Computed values

Task: estimate the DFT (PBEsol) result for the copper gallium iodide CuGaI$_{4}$ (I-4) (lattice parameters set to CuAlI$_{4}$ values).
Answer: calculated smallest valence-to-conduction band gap at the same k-point 1.721 eV

Q: What does DFT (PBEsol) give for the titanium platinum silicide TiPtSi (F-43m)?
A: The mean atomic volume is 16.6 A^3/atom.

Q: What does SevenNet-0 (machine-learned potential) give for the cobalt platinum nickel silicide CoPt$_{2}$NiSi$_{2}$ (R3m) (remark: doubtful: it relaxed to a cell whose proportions differ from the given one's by over 8%)?
A: The lowest zone-centre optic mode frequency (negative when imaginary) is 73.91 cm⁻¹.

Task: estimate the MACE-MPA-0 (machine-learned potential) result for the Sc-Pd-Ga compound ScPd$_{2}$Ga (P6$_{3}$/mmc).
Answer: lowest zone-centre optic mode frequency (negative when imaginary) 50.45 cm⁻¹

Task: estimate the DFT (PBEsol) result for the Hf-Sc-Cu-Al compound HfSc$_{2}$Cu$_{3}$Al$_{6}$ (C2/m).
Answer: formation energy from the elements -0.38 eV atom⁻¹

Task: estimate the r2SCAN+SOC result for the In-Sn compound In$_{7}$Sn$_{2}$ (P-31m) (under biaxial strain of +1.6% in the (11-20) plane).
Answer: DOS near E$_{F}$ (about ±0.2 eV) 0.437 states/eV per atom, strain-induced change in total energy 2.892 meV atom⁻¹ and average in-plane stress (tensile positive) 1.180 GPa

Q: What does N12 give for Zr2Co (I4/mmm)?
A: The isotropic aggregate V$_{P}$ is 4.865 km/s, the polycrystalline transverse sound velocity is 2.272 km/s and the Debye temperature Θ$_{D}$ from the average sound velocity is 291.6 K.
In experiments on Zr2Co (I4/mcm), the Debye temperature is 260 K (polycrystal, calorimetric, T^3 term of low-temperature specific heat at 9 T). In experiments on Zr2Co (tetragonal CuAl2-type, I4/mcm), the transverse speed of sound is 1.736 km/s (300 K, ultrasonic sound velocity).

Task: estimate the DFT (PBEsol) result for the rhodium zinc germanide Rh$_{2}$ZnGe (P4/mmm).
Answer: lowest zone-centre optic mode frequency (negative when imaginary) 99.91 cm⁻¹

Task: estimate the SevenNet-l3i5 (machine-learned potential) result for Rh$_{3}$InSrBaO$_{8}$ (R3m).
Answer: formation energy from the elements -1.40 eV atom⁻¹

Q: What does DFT (PBEsol) give for Ti$_{3}$GeO$_{8}$ (Pmmm)?
A: The lowest zone-centre optic mode frequency (negative when imaginary) is -79.39 cm⁻¹.

Q: What does DFT (PBEsol) give for Be4IrIn (F-43m)?
A: The mean atomic volume is 10.5 A^3/atom.

Q: What does DFT (LDA) give for MgZnO2 (P-6m2) (+0.8% uniaxial strain along [1-100])?
A: The calculated band gap E$_{g}$ is 1.41 eV.
When MgZnO2 (alloy, P63mc) is measured, the band gap is 4.5 eV (film).

Q: What does hybrid DFT (HSE06) give for aluminum nitride (P4$_{2}$/mnm)?
A: The calculated band gap E$_{g}$ is 5.24 eV.
Measurements on AlN (P63mc) find a band gap of 5.9 eV.

Task: estimate the PET-OMAD-S (machine-learned potential) result for TiVC (Pmn21).
Answer: mean atomic volume 11.6 A^3/atom

Q: What does DFT (r2SCAN) give for CuBSSe (Cc)?
A: The formation energy from the elements is -0.32 eV atom⁻¹.

Q: What does DFT (r2SCAN) give for the Ta-Mo compound TaMo$_{4}$ (I4/m) (under biaxial strain of +3.6% in the (001) plane)?
A: The lowest zone-centre optic mode frequency (negative when imaginary) is 140.1 cm⁻¹.